Crystal	Symmetry	System	experiment	Functional	Result
alpha-AlF3	R-3c, #167	-	bulk modulus 53.06 GPa (powder, 295 K, diamond-anvil X-ray diffraction)	DFT (PBEsol)	bulk modulus B 40 GPa
TiZrC	R-3m, #166	-	-	SG4	formation energy -0.7 eV atom⁻¹
Mg5ZnO6	R32	+1% biaxial strain in the (0001) plane	-	PET-OMat-S (machine-learned potential)	cell volume per atom 12 Å³/atom
RbCdSbBr2Cl4	C2, #5	-	-	DFT (r2SCAN)	calculated band gap 3.6 eV
Ag2ZnPbSe4	I-4	-	-	DFT (PBEsol)	frequency of the lowest Γ-point optical mode (negative values denote imaginary frequencies) 27.49 cm-1; average κL at 300 K 1.201 W/(m·K); κL (⊥ c, 300 K) 1.238 W/(m·K); c-axis component of the lattice thermal conductivity tensor at 300 K 1.127 W/(m·K); average κL at 300 K (isotopically pure) 1.203 W/(m·K)
ZrNH	F-43m, #216	-	-	PET-OMAD-S (machine-learned potential)	arithmetic mean of the Voigt and Reuss shear moduli 107.5 GPa; Hill-averaged Young's modulus 272.7 GPa; C11 346.3 GPa; C12 121.2 GPa; C44 104.3 GPa; ν (Hill average) 0.268
Cs3AuSeS	R3c	-	-	DFT (LDA)	cell volume per atom 38 Å³/atom
KMg4P3	P4/mmm, #123	-	-	hybrid DFT (HSE06)	calculated direct band gap 2.137 eV